Computed values

ScZrBi intermetallic [I4/mmm], neutral missing Sc atom, 30-atom supercell, elemental reference states by PET-OMat-S (machine-learned potential) → formation energy 1.4 eV
CaGe2P2 [R-3m] by HSE → density of states within about 0.4 eV of the Fermi level 0.080 states/eV per atom
Ti2ZnAl intermetallic [P4/mmm], neutral missing Ti atom, 32-atom supercell, elemental reference states by GGA-PBEsol → formation energy 2.0 eV
LaW2Si2C [P4/mmm], Bi substituting for Si, 1 in 8 by MS0 (remark: doubtful: it includes the strain energy of another functional's geometry) → substitution energy 1.9 eV
Ba2Pt2Ga3Pb intermetallic [P1] by LDA → calculated band gap 0.0 eV
InAl5As6 [C2], neutral In vacancy, 48-atom cell by HSE → calculated widest gap near the Fermi level 1.120 eV, calculated gap between filled and empty levels 0.679 eV, net spin moment of the cell 3 μB, largest spin moment on one atom 0.336 μB
magnesium zinc oxide (MgZn7O8) [C2], neutral missing Zn atom (site 3 of 4), 32-atom supercell, elemental reference states by GGA-PBEsol → formation energy 5.6 eV
tin titanium oxide (SnTiO3) [P21/m], (010)-oriented surface, thickness t = 3.7 Å by r2SCAN+rVV10 → ionization potential 6.3 eV
CdZn2S2Te [Imm2], P substituting for Te, 1 in 5 by SevenNet-l3i5 (machine-learned potential) → substitution energy 0.8 eV
ZrTi3Nb3 intermetallic, thin (001)-oriented layer, thickness ≈ 15 Å, indices referred to the ordered cell, Ta substituted for the outermost Zr by GGA-PBEsol → mean distance to the nearest neighbour 2.698 Å, height between the outermost atoms 13.28 Å, distance from a replaced site to the nearest atom of the rest of the film 2.613 Å
yttrium copper selenide (Y2CuSe) [R-3m] by r2SCAN+SOC → density of states within about 0.4 eV of the Fermi level 0.697 states/eV per atom
Zn2Sn2NAs3 [C2] by HSE → calculated widest gap near the Fermi level 0.359 eV, calculated gap between filled and empty levels 0.359 eV
LaH2Cl [R-3m], 2D form, 1L by r2SCAN+D4 → formation energy -1.5 eV per atom
scandium ruthenium phosphide (ScRu2P2) [I4/mmm], neutral missing Ru atom, 25-atom supercell by r2SCAN+SOC → density of states within about 0.4 eV of the Fermi level 0.401 states/eV per atom
Cu3Au-type TaIr3 by r²SCAN → lattice constant a 3.905 Å, density 21.13 g/cm³, mean distance to the nearest neighbour 2.761 Å, mean distance from Ta to its 12 nearest neighbours 2.761 Å [measured: a = 3.886 Å (diffraction), density = 20.6 g/cm³ (approximate)]
Li2LaBiSe4 [P2/m], neutral La vacancy, 32-atom cell by r²SCAN (remark: doubtful: the moment doesn't fit the electron count, so bands are partly filled on this k-mesh) → net spin moment of the cell 1.12 μB, largest spin moment on one atom 0.105 μB
scandium nickel iodide (Sc7NiI12) [R-3], neutral missing Sc atom (10-fold site), 40-atom supercell by r²SCAN → net spin moment of the cell 1 μB, largest spin moment on one atom 0.514 μB
Zr4CoNi3Bi4 intermetallic [P-43m] by HSE (remark: doubtful) → energy of mixing from ZrNiBi and ZrCoBi in the F-43m structure -5.098 meV/atom
zircon ScVO4, Li-on-vanadium substitution, 1/8 substitution by HSE → calculated widest gap near the Fermi level 3.009 eV, calculated gap between filled and empty levels 3.009 eV, net spin moment of the cell 4 μB, largest spin moment on one atom 0.817 μB [measured: undoped ScVO4 (I41/amd): optical gap = 3.49 eV (77 K, lowest band of the luminescence excitation spectrum)]
magnesium cadmium zinc sulfide (Mg3CdZn4S8) [Cm], neutral interstitial Cu, 32-atom supercell by HSE (remark: doubtful) → calculated widest gap near the Fermi level 2.068 eV, net spin moment of the cell 0.500 μB, largest spin moment on one atom 0.094 μB
sodium lithium telluride (NaLiTe) [P-62m], Bi-on-Te substitution (next to 6 Li and 3 Na), 1/9 substitution by LAK → calculated widest gap near the Fermi level 2.352 eV, calculated gap between filled and empty levels 0.000 eV
Ta2AlC MAX phase(10-10) slab, thickness t = 10.6 Å by r²SCAN → surface energy 3.2 J/m²
Mo2SSe2Te [C2/m], 2D form, 1L by rVV10 → formation energy -0.5 eV per atom
rhabdophane-type LaPO4, neutral interstitial P, 36-atom supercell by r²SCAN → calculated widest gap near the Fermi level 1.516 eV, calculated gap between filled and empty levels 1.516 eV [measured: undoped LaPO4 (P21/c): band gap = 8.7 eV]
Sc2Co2Si [Immm] by MACE-MPA-0 (machine-learned potential) → formation energy -0.6 eV per atom
cadmium arsenide (CdAs2) [Pna21], (110)-oriented surface, thickness t = 9.9 Å by r²SCAN → surface energy 0.4 J/m²
LiSbF6(10-10) slab [R-3], thickness t = 4.5 Å by r²SCAN (remark: doubtful) → shortest distance between two atoms 1.507 Å
iron palladium oxide (FePd2O6), neutral missing Fe atom in a sheet, 36-atom supercell by LDA → work function 7.7 eV
β-Ga2Se3 [Cc], In substituting for Ga (site 2 of 2), 1 in 12 by LDA → calculated widest gap near the Fermi level 0.940 eV, calculated gap between filled and empty levels 0.940 eV [measured: undoped Ga2Se3 (β, Cc): band gap = 1.96 eV (300 K, indirect, electroabsorption)]
calcium platinum germanide (Ca2PtGe3) [P6/mmm], La-on-Ca substitution (next to 8 Ge and 4 Pt), 1/8 substitution by GGA-PBEsol → density of states within about 0.4 eV of the Fermi level 0.288 states/eV per atom
manganese nickel gold nitride (Mn2Ni4Au2N) [I4/mmm] by GGA-PBEsol (remark: not the ground state) → net magnetic moment 0.9 μB per atom
CuBC4N4 [P-43m], Mn-on-Cu substitution, 1/4 substitution by PET-OMat-S (machine-learned potential) → substitution energy -0.7 eV